DFT results

When Sr₃Fe₂O₅Cl₂ (I4/mmm) is calculated with PBE+D3(BJ), the computed bandgap energy is 0.0 eV. Experimentally, it has an optical gap of 2.2 eV (from a Tauc plot that assumes a direct gap, at room temperature, by spectroscopic ellipsometry, on a single crystal). We ran HSE06@PBE on Li₂ClF (P4/mmm) (+3% uniaxial strain along [100]) and found that its computed bandgap energy is 7.8 eV. When portlandite (CaH₂O₂) (+1.5% biaxial strain in the (0001) plane) is calculated with GW (G₀W₀@LDA), the computed bandgap energy is 6.8 eV. When Na₃SI (Pm3̄m) (started as Pm-3m) is calculated with PBEsol+D3, the computed bandgap energy is 2.5 eV. When MgZn₃O₄ (Cc) (-2% biaxial strain in the (001) plane) is calculated with HSE06@PBE, the computed bandgap energy is 3.2 eV. Experiment gives MgZn3O4 (alloy, P63mc) a band gap of 3.83 eV (film, optical absorption). When Sc₂InN₃ (P4/mmm) (+3% uniaxial strain along [001]) is calculated with HSEsol (remark: doubtful: the step to a band edge, which was taken from another method's bands, may not hold here), the computed bandgap energy is 1.2 eV. When Ti₄TaW₃C₄ (Cm) (+2% biaxial strain in the (001) plane) is calculated with r2SCAN, the computed bandgap energy is 0.0 eV. We ran PBEsol on InCd3 (Pm-3m) (on the lattice of NbCd3) and found that its computed bandgap energy is 0.0 eV.